Computed values

| Formula | Symmetry | Case | Functional | Computed energy gap [eV] | measured |
|---|---|---|---|---|---|
| rubidium lutetium chloride (Rb3LuCl6) | R-3 | - | PBEsol | 5.1 | - |
| SnSi3 | R3m | -0.8% biaxial strain in the (0001) plane | GW (G₀W₀@HSE06) | 0.7 | - |
| mercury gallium selenide (HgGa2Se4) | P-42m | - | HISS | 2.0 | HgGa2Se4 (I-4): band gap 1.95 eV |
| hafnium titanium nitride (Hf2TiN2) | R-3m | +3.38% shear strain between [0001] and [1-100] | HSE03+SOC | 0.0 | - |
| Fe8Sb3As | I4mm | - | HSE06 | 0.0 | - |
| GeGaAsS | P3m1 | - | HSE06+D3(BJ) | 1.5 | - |
| cadmium zinc telluride (CdZn5Te6) | P-4m2 | - | AM05 | 1.1 | - |
| Sr2TlInBrCl5 | P1 | - | evGW0@r2SCAN | 6.0 | - |
| Au-Ag-In compound AuAg2In | P4/mmm | - | MS0 | 0.0 | - |
| titanium oxide (Ti2O3) | Immm | - | HSE06 | 0.0 | Ti2O3 (α, R-3c): band gap 0.1 eV (approximate value) |
| niobium titanium carbide (NbTiC2) | P4/mmm | - | HSE06 | 0.0 | - |
| ordered K0.5Na0.5TlI2 | P2/m | +3% uniaxial strain along [100], other dimensions held | HSE06 | 3.6 | - |